Computed values

CsCo2F7 (No. 123) | r2SCAN+U | ρ: 4.17 g/cc | ΔE vs. competing phases: 14 meV atom⁻¹
Pb2(SO4)F2 (C2/c) | a Pourbaix diagram (r2SCAN, with tabulated energies of ions and oxides) | max. atomic fraction in aqueous or gaseous species (O and H not counted, pH = 5 to 9, E = 0.6 to 1 V): 100 % | volume of O-bearing solid decomposition products relative to the original material where it is least stable (pH 5 to 9, 0.6 to 1 V): 0.9 | max. ΔG_pbx (pH 5 to 9, 0.6 to 1 V): 0.09 eV/atom | log10 of maximum solubility in mol/kg over pH 5 to 9 and 0.6 to 1 V: -0.20
Cs2Tl2Bi (I4/m) | PBE | net magnetization: 0.00 Bohr magnetons per atom
Mo3As2O12 (No. 157) | PBE | net magnetization: 0.00 Bohr magnetons per atom
KCuBrCl2 (No. 140) | r2SCAN+rVV10 | formation energy from the elements: -1.28 eV/atom
YMnPO (No. 166) | r2SCAN | largest site-resolved magnetic moment: 3.73 μ_B | magnetic polarization J: 0.00 T | ferromagnetic stabilization energy relative to the lowest competing magnetic order: -413.8 meV per magnetic atom
RhAs2 (rhodium diarsenide) (No. 14) | HSE06 | calculated Eg^dir: 0.76 eV; vs expt.: optical gap 1.15 eV (powder, 298 K, diffuse reflectance)
rutile-type iron dioxide | r2SCAN+U | net magnetization: 0.00 Bohr magnetons per atom
AsOF3 (arsenic oxytrifluoride) (No. 44) | r2SCAN+D4 | formation energy from the elements: -1.74 eV/atom
FrFeF4 (No. 189) | r2SCAN+U | calculated Eg^dir: 3.51 eV
Sn16ICl8F55 (P4mm) | HSE06 | calculated band-gap energy: 2.61 eV
ZrSe3 (P21/m) | HSE06+D3 | calculated Eg^dir: 1.08 eV | ρ: 6.07 g/cc | ΔE vs. competing phases: -102 meV atom⁻¹